First-principles data

Crystal & Space group & System & Method & Remark & Volume [Å^3/atom] & lab value \\
\hline
OsNi4 & Immm & - & vdW-DF2 & - & 13 & - \\
tetragonal PtPdLiGa & #99 & - & HSEsol & - & 13 & - \\
orthorhombic Sr$_{2}$Ca$_{2}$SiGe & #74 & biaxially strained by -1.5% in the (001) plane & HSE & - & 31 & - \\
PdCu6Ge & P-6m2 & - & GGA-PBEsol & - & 12 & - \\
cubic LiYNiSn & #216 & - & PET-OMat-S (machine-learned potential) & - & 18 & - \\
monoclinic Ti$_{5}$In$_{2}$ & #12 & - & r²SCAN & - & 18 & - \\
tetragonal Pb$_{2}$ZrO$_{2}$Se$_{2}$ & #139 & - & SOGGA & - & 20 & - \\
tetragonal Ta$_{5}$Mn$_{4}$Ir & #123 & - & GGA-PBEsol & - & 14 & - \\
cubic MoMnFeZn & #216 & biaxially strained by -1.5% in the (001) plane & CHGNet 0.3.0 (machine-learned potential) & - & 13 & - \\
orthorhombic TaCu$_{6}$Al$_{5}$ & #65 & biaxially strained by +0.8% in the (001) plane & r2SCAN+SOC & - & 13 & - \\
monoclinic Ga$_{6}$As$_{5}$Sb & #6 & - & MACE-MPA-0+D3(BJ) (machine-learned potential) & - & 24 & - \\
rhombohedral carbon diselenide & #167 & - & r2SCAN+rVV10 & - & 29 & - \\
orthorhombic carbon ditelluride & #60 & - & HSE06+D3 & - & 39 & - \\
tetragonal CoPt$_{6}$Sn & #123 & biaxially strained by -1% in the (001) plane & PET-OMat-S (machine-learned potential) & - & 16 & - \\
trigonal TiPt$_{4}$S$_{3}$Se$_{7}$ & #156 & - & r2SCAN+D3(BJ) & - & 21 & - \\
CsLiTeSe & P3m1 & - & PET-OMat-S (machine-learned potential) & - & 38 & - \\
kesterite Cu2ZnSiS4 & I-4 & - & HSE12s & - & 18 & Cu2ZnSiS4 (Pmn21): volume 18.26 Å³/atom (296 K, diffraction) \\
trigonal FeMnCo$_{2}$Ni$_{8}$ & #162 & - & r²SCAN & - & 11 & - \\
monoclinic La$_{2}$Pd$_{2}$Au$_{3}$ & #12 & biaxially strained by +0.75% in the (010) plane & PET-OMAD-S (machine-learned potential) & - & 21 & - \\
KLiNb2S6 & R3 & - & SevenNet-0 (machine-learned potential) & - & 26 & - \\
orthorhombic Mn$_{2}$Fe$_{2}$Ni$_{3}$ & #44 & - & r²SCAN & doubtful & 12 & - \\
rhombohedral Y$_{3}$MoO$_{6}$ & #148 & biaxially strained by +3% in the (10$\bar{1}$0) plane & r²SCAN & doubtful: a missing or small moment may come from starting with too little spin, or none & 13 & - \\
trigonal ZrNbC$_{2}$ & #164 & - & HSE & - & 12 & - \\
ScOs2 & Fd-3m & - & LDA & - & 16 & - \\
tetragonal Co$_{2}$Ni$_{3}$Al$_{3}$ & #123 & - & PET-OMat-S (machine-learned potential) & - & 12 & - \\
hexagonal zinc telluride & #186 & - & GGA-PBEsol & - & 28 & ZnTe (F-43m): volume 28.22 Å³/atom (diffraction) \\
cubic ScHfIrCo & #216 & - & MACE-MPA-0 (machine-learned potential) & - & 16 & - \\
rhombohedral Hf$_{3}$O & #155 & - & r²SCAN & - & 17 & - \\
rutile tin dioxide & #136 & +1.6% [110] uniaxial strain & r²SCAN & - & 12 & unstrained SnO2 (P42/mnm): volume 11.92 Å³/atom (diffraction) \\
tetragonal W$_{3}$MoCu$_{2}$Al$_{10}$ & #123 & biaxially strained by -1% in the (001) plane & GGA-PBEsol & - & 14 & - \\
cubic Na$_{2}$LiCoH$_{6}$ & #225 & - & r²SCAN & - & 9 & - \\
Ta2MoWSi2C6 & Cm & -1.2% biaxial strain in the (001) plane & SevenNet-l3i5 (machine-learned potential) & - & 13 & - \\